Task: estimate the PET-OMAD-S (machine-learned potential) result for an ultrathin sheet of InSbSeTe<sub>2</sub> (remark: without LO-TO splitting).
Answer: ω<sub>max</sub>(Γ) 181 1/cm

Task: estimate the DFT (PBE) result for CuAu-ordered GaSb<sub>0.5</sub>As<sub>0.5</sub> (space group P-4m2, No. 115) (ε<sub>biax</sub> = +1% in the (001) plane, all other strains zero) (remark: without LO-TO splitting).
Answer: ω<sub>max</sub>(Γ) 213 1/cm

Task: estimate the DFT (PBEsol) result for hcp Cu (space group P63/mmc) (remark: without LO-TO splitting).
Answer: ω<sub>max</sub>(Γ) 260 1/cm

Q: What does DFT (PBE) give for Cu<sub>3</sub>TeS<sub>3</sub>Cl (space group R3m, No. 160) (under biaxial strain of -1.6% in the (10-10) plane) (remark: without LO-TO splitting)?
A: The ω<sub>max</sub>(Γ) is 337 1/cm.
In the lab, unstrained Cu3TeS3Cl (R3m) shows a highest zone-centre phonon of 359 cm⁻¹ (powder, Raman).